{"formula": "AlFeLa2O6", "sg": "Fm-3m", "case": "at 2.5 GPa", "xc": "r²SCAN+rVV10", "volume [Å³ per atom]": 11.2}
{"formula": "HgBaSe2", "sg": "R-3m", "xc": "r2SCAN", "formation energy [eV per atom]": -1.26}
{"formula": "Ge2InGaTe5", "sg": "P3m1", "case": "at 3 GPa", "xc": "LDA", "density of states at the Fermi level [states/eV per atom]": 0.376}
{"formula": "GaCuSSe", "sg": "Cc", "measured": "GaCuSSe (I-42d): optical gap = 1.92 eV (temperature not clearly stated, probably 77 K, absorption)", "xc": "HSE06+D3(BJ)-ATM", "calculated band gap [eV]": 1.53}
{"formula": "Ge7Si", "sg": "C2/m", "xc": "LDA", "calculated smallest direct gap [eV]": 0.360}
{"formula": "LiTi3Se6", "sg": "P-3m1", "case": "+1.2% biaxial strain in the (0001) plane", "xc": "PBE+D3(BJ)", "calculated band gap [eV]": 0.00}
{"formula": "alpha-molybdenum(III) chloride", "sg": "C2/m", "case": "-2.4% biaxial strain in the (001) plane", "xc": "rVV10", "net magnetic moment [μB per atom]": 0.00}
{"formula": "AlAuPI", "sg": "R3m", "xc": "PBE+D3(BJ)", "volume [Å³ per atom]": 21.3}
{"formula": "CuEuP", "sg": "P63/mmc", "xc": "LDA", "volume [Å³ per atom]": 17.9}
{"formula": "Zn3PbSeSTe2", "sg": "Cm", "xc": "PBE", "bulk modulus [GPa]": 36}
{"formula": "Zn2SnMgO4", "sg": "P-42m", "case": "at 8 GPa", "xc": "PBE", "volume [Å³ per atom]": 13.1}
{"formula": "Mo2Ti5C3N4", "sg": "Cm", "case": "-3% biaxial strain in the (001) plane", "xc": "PBEsol", "volume [Å³ per atom]": 9.3}
{"formula": "GaAlP2", "sg": "Cm", "case": "+3% biaxial strain in the (010) plane", "xc": "PBE", "energy relative to the unstrained cell [meV/atom]": 19.10, "mean in-plane stress, positive in tension [GPa]": 4.813}
{"formula": "Ga2Al5P2As5", "sg": "R3m", "case": "-4.5% uniaxial strain along [1-100]", "xc": "PBE", "volume [Å³ per atom]": 22.3}
{"formula": "LaSmSb2Te2", "sg": "P4mm", "case": "-1.5% biaxial strain in the (100) plane", "xc": "PET-OMat-S (machine-learned potential)", "energy relative to the unstrained cell [meV/atom]": 3.942, "mean in-plane stress, positive in tension [GPa]": -1.396}
{"formula": "SnSi2C3", "sg": "Imm2", "xc": "PET-MAD-S 1.6 (machine-learned potential)", "shear modulus (Hill average) [GPa]": 145.7, "Young's modulus (Hill average) [GPa]": 347.4, "Poisson's ratio (Hill average)": 0.192, "Vickers hardness (empirical estimate) [GPa]": 22.00, "longitudinal speed of sound in a polycrystal [km/s]": 8.891, "transverse speed of sound in a polycrystal [km/s]": 5.489}
{"formula": "rock-salt BaSe", "sg": "Fm-3m", "case": "+3.6% uniaxial strain along [111], other dimensions held", "xc": "RPBE", "hole mass (harmonic mean over directions) [m_e]": 0.516}
{"formula": "ordered Hf0.5Ti0.5O2", "sg": "I41/a", "xc": "SevenNet-l3i5 (machine-learned potential)", "energy relative to the Pc structure [meV/atom]": 10.03}
{"formula": "VNbN2", "sg": "Cm", "xc": "rev-vdW-DF2", "remark": "doubtful: it includes the strain energy of another functional's geometry", "formation energy [eV per atom]": -1.37}
{"formula": "Cs5Ni2FeO6", "sg": "I-42d", "xc": "r2SCAN", "net magnetic moment [μB per atom]": 0.07}
{"formula": "cubic strontium titanium trioxide", "sg": "Pm-3m", "case": "+2.4% uniaxial strain along [110]", "measured": "SrTiO3 (Pm-3m): electron mass = 1.5 mₑ (a cyclotron mass, at a low temperature, by quantum oscillations, on electron-doped single crystals)", "xc": "PBE", "mean electron effective mass [electron masses]": 0.59}
{"formula": "Ga4Fe2WNbGe4", "sg": "I-42m", "xc": "LDA", "remark": "not the ground state", "net magnetic moment [μB per atom]": 0.26}
{"formula": "ScAlIn2O6", "sg": "R3", "case": "+2.4% biaxial strain in the (10-10) plane", "xc": "PET-OMAD-S (machine-learned potential)", "energy relative to the unstrained cell [meV/atom]": 11.37, "mean in-plane stress, positive in tension [GPa]": 6.556}
{"formula": "CsLiMoO4", "sg": "I-4", "xc": "LDA", "volume [Å³ per atom]": 18.8}
{"formula": "Si2CGe", "sg": "P3m1", "case": "-2.4% uniaxial strain along [0001]", "xc": "GFN1-xTB (tight binding)", "volume [Å³ per atom]": 16.4}
{"formula": "C (carbon)", "sg": "R-3m", "case": "started as R-3m (form 1)", "xc": "rev-vdW-DF2", "energy relative to the P63/mmc structure [meV/atom]": 5.71}
{"formula": "GeSiO4", "sg": "Cmmm", "case": "+3% uniaxial strain along [010]", "xc": "PBEsol", "calculated band gap [eV]": 2.78}
{"formula": "ReSnSe4", "sg": "P-6m2", "xc": "rev-vdW-DF2", "lattice constant a [Å]": 3.586, "lattice constant c [Å]": 12.37, "density [g/cm³]": 7.487, "mean distance to the nearest neighbour [Å]": 2.649, "shortest distance from Re to its first shell of neighbours [Å]": 2.566, "longest distance from Re to its first shell of neighbours [Å]": 2.566}
{"formula": "RuNb", "sg": "Pm-3m", "case": "on the lattice of HfRu", "xc": "PBE", "mean distance to the nearest neighbour [Å]": 2.808, "mean distance from the Nb site to its 8 nearest neighbours [Å]": 2.808}
{"formula": "TiSiO4 (titanium orthosilicate)", "sg": "C2", "case": "+2% biaxial strain in the (001) plane", "xc": "PBEsol", "remark": "doubtful", "mean electron effective mass [electron masses]": 7.10}
{"formula": "In2SeS", "case": "sheet, +1% biaxial strain in its plane", "xc": "r2SCAN", "remark": "doubtful", "ionization potential [eV]": 6.30}
{"formula": "Sn3GeSi3", "sg": "Cm", "case": "+2.25% shear strain between [001] and [010]", "xc": "r2SCAN", "mean distance to the nearest neighbour [Å]": 2.477, "shortest distance from Sn to its first shell of neighbours [Å]": 2.572, "longest distance from Sn to its first shell of neighbours [Å]": 2.829}